Within N12-SX, PdNiTe4 (P2/m) ([001], [010] shear strain component = +6.75%) is found to have a mean density of states in a window of roughly ±0.2 eV centred on EF of 0.374 states/eV per atom.
Within DFT-r2SCAN, Ru3Pt2Ni (P4/mmm) (+1.5% (100) biaxial strain) is found to have a mean density of states in a window of roughly ±0.2 eV centred on EF of 1.240 states/eV per atom, an E_strained − E_unstrained of 9.430 meV atom⁻¹ and an average in-plane stress (tensile positive) of 7.169 GPa.
Within HISS, BaPt2As (I-42d) (at p = 0.5 GPa) (remark: doubtful) is found to have a mean density of states in a window of roughly ±0.2 eV centred on EF of 0.184 states/eV per atom.
Within DFT (LDA), L12 Ni3Mn (Pm-3m) (lattice fixed to that of Ni3Pd) is found to have a mean density of states in a window of roughly ±0.2 eV centred on EF of 1.281 states/eV per atom, a spin polarisation in the vicinity of the Fermi level of 15.04 % and a highest spin moment of any atom of 3.021 μB. Experimentally, unstrained Ni3Mn (Pm-3m) has an ordered moment of 3.2 μB (for Mn, ordered alloy).
Zr3Te (Pm-3m) was studied in DFT-PBEsol, where its mean density of states in a window of roughly ±0.2 eV centred on EF equals 1.181 states/eV per atom, its polarization-averaged intraband plasma energy equals 5.107 eV and its (ρλ)_avg over directions equals 8.421 10⁻¹⁶ Ω m².
rock-salt niobium carbide (-1% (110) biaxial strain) was studied in DFT-PBEsol, where its mean density of states in a window of roughly ±0.2 eV centred on EF equals 0.354 states/eV per atom, its average Fermi velocity equals 8.214 10⁵ m/s, its polarization-averaged intraband plasma energy equals 7.640 eV, its (ρλ)_avg over directions equals 7.040 10⁻¹⁶ Ω m², its E_strained − E_unstrained equals 4.389 meV atom⁻¹ and its average in-plane stress (tensile positive) equals -6.607 GPa.
Within AM05, Pt2CuIn (I4/mmm) is found to have a mean density of states in a window of roughly ±0.2 eV centred on EF of 0.278 states/eV per atom and an average Fermi velocity of 9.547 10⁵ m/s.
Within DFT-r2SCAN, HfTiAl2 (P4/mmm) is found to have a mean density of states in a window of roughly ±0.2 eV centred on EF of 0.718 states/eV per atom and an average Fermi velocity of 4.581 10⁵ m/s.
Within rev-vdW-DF2, Ir2CdAl (P4/mmm) is found to have a mean density of states in a window of roughly ±0.2 eV centred on EF of 0.436 states/eV per atom, an average Fermi velocity of 5.943 10⁵ m/s, a Voigt–Reuss–Hill shear modulus of 73.78 GPa, an aggregate Young's modulus Y (VRH) of 195.8 GPa, an elastic stiffness constant C11 of 287.4 GPa and an elastic stiffness constant C12 of 122.3 GPa.
Within DFT (LDA), NbTa2W3 (P-3m1) is found to have a mean density of states in a window of roughly ±0.2 eV centred on EF of 0.743 states/eV per atom.
Within DFT-PBEsol, cubic perovskite BaFeO3 (at p = 3 GPa) is found to have a mean density of states in a window of roughly ±0.2 eV centred on EF of 0.227 states/eV per atom, a spin polarisation in the vicinity of the Fermi level of -24.70 % and a highest spin moment of any atom of 2.732 μB.
TiMoSi4 (P4/mmm) was studied in WC, where its mean density of states in a window of roughly ±0.2 eV centred on EF equals 0.335 states/eV per atom.
Within DFT-HSE06, Y4PSb3 (Cmmm) (lattice fixed to that of Sc4PSb3) is found to have a mean density of states in a window of roughly ±0.2 eV centred on EF of 0.095 states/eV per atom.
Within optB88-vdW, B1 indium nitride ([110] axis strained by +3%, remaining dimensions unchanged) is found to have a mean density of states in a window of roughly ±0.2 eV centred on EF of 0.206 states/eV per atom, an average Fermi velocity of 2.796 10⁵ m/s, an E_strained − E_unstrained of 10.23 meV atom⁻¹ and a stress along the uniaxial loading direction (positive for tension) of 7.902 GPa.
Within DFT-r2SCAN, HfCo5 (Cmmm) is found to have a mean density of states in a window of roughly ±0.2 eV centred on EF of 0.630 states/eV per atom, a spin polarisation in the vicinity of the Fermi level of -56.77 % and a highest spin moment of any atom of 1.775 μB.
Within vdW-DF3-opt2, AuNi (Pm-3m) is found to have a mean density of states in a window of roughly ±0.2 eV centred on EF of 1.322 states/eV per atom and an average Fermi velocity of 2.633 10⁵ m/s.
Within r²SCAN+rVV10, MgNi2Ga (P63/mmc) is found to have a mean density of states in a window of roughly ±0.2 eV centred on EF of 0.519 states/eV per atom.
Within DFT-HSE06, In2GaP2Sb (P3m1) is found to have a mean density of states in a window of roughly ±0.2 eV centred on EF of 0.043 states/eV per atom, a Voigt–Reuss–Hill shear modulus of 31.07 GPa, an aggregate Young's modulus Y (VRH) of 79.50 GPa, an elastic stiffness constant C11 of 100.6 GPa, an elastic stiffness constant C12 of 39.79 GPa and an elastic stiffness constant C13 of 33.42 GPa.
YCo (Cmcm) (lattice fixed to that of YGe) was studied in mBEEF, where its mean density of states in a window of roughly ±0.2 eV centred on EF equals 1.076 states/eV per atom, its average Fermi velocity equals 2.525 10⁵ m/s, its spin polarisation in the vicinity of the Fermi level equals -42.11 % and its highest spin moment of any atom equals 1.481 μB.
Within v2-sregTM, V2CrFe (Fm-3m) is found to have a mean density of states in a window of roughly ±0.2 eV centred on EF of 0.397 states/eV per atom and an average Fermi velocity of 3.057 10⁵ m/s.
GaBNSb (P3m1) (+2.4% (0001) biaxial strain) was studied in HISS, where its mean density of states in a window of roughly ±0.2 eV centred on EF equals 0.083 states/eV per atom.
Within DFT (LDA), Rh2CuAl (Fm-3m) is found to have a mean density of states in a window of roughly ±0.2 eV centred on EF of 0.990 states/eV per atom and an average Fermi velocity of 3.472 10⁵ m/s.
LaCuBi2 (P4/nmm) was studied in DFT-r2SCAN (remark: doubtful), where its mean density of states in a window of roughly ±0.2 eV centred on EF equals 0.346 states/eV per atom.
Within DFT-r2SCAN, Heusler MnCo2Ge (at p = 7.5 GPa) is found to have a mean density of states in a window of roughly ±0.2 eV centred on EF of 0.297 states/eV per atom, an average Fermi velocity of 5.599 10⁵ m/s, a spin polarisation in the vicinity of the Fermi level of 86.73 % and a highest spin moment of any atom of 3.192 μB. As measured, MnCo2Ge (Fm-3m) at ambient pressure has an ordered moment of 3.25 μB (for Mn, XMCD).
LaZn4 (I4/mmm) (lattice fixed to that of LaAu4) was studied in r²SCAN+D4+SOC, where its mean density of states in a window of roughly ±0.2 eV centred on EF equals 0.324 states/eV per atom.
Nb3Ge5As (C2) was studied in r²SCAN+SOC, where its mean density of states in a window of roughly ±0.2 eV centred on EF equals 0.319 states/eV per atom.
W2AlC (P63/mmc) (-1.5% (10-10) biaxial strain) was studied in HSE12s, where its mean density of states in a window of roughly ±0.2 eV centred on EF equals 0.432 states/eV per atom, its E_strained − E_unstrained equals 8.202 meV atom⁻¹ and its average in-plane stress (tensile positive) equals -7.115 GPa.
CdAl2 (Fm-3m) was studied in LAK, where its mean density of states in a window of roughly ±0.2 eV centred on EF equals 0.286 states/eV per atom and its average Fermi velocity equals 11.34 10⁵ m/s.
WRu3Si4 (R3) was studied in DFT-r2SCAN, where its mean density of states in a window of roughly ±0.2 eV centred on EF equals 0.533 states/eV per atom.
Within r²SCAN+SOC, CuMo5 (Cmmm) (lattice fixed to that of TiMo5) is found to have a mean density of states in a window of roughly ±0.2 eV centred on EF of 1.085 states/eV per atom.
HfNi3 (Pm-3m) (on the lattice of HfIr3) was studied in DFT (LDA) (remark: doubtful: the average over energy may be far from the value at the Fermi level itself, and can even change the other way), where its mean density of states in a window of roughly ±0.2 eV centred on EF equals 0.750 states/eV per atom.
Mg2Ir3Sb (P-3m1) was studied in DFT-PBEsol (remark: doubtful: the average over energy may be far from the value at the Fermi level itself, and can even change the other way), where its mean density of states in a window of roughly ±0.2 eV centred on EF equals 0.483 states/eV per atom.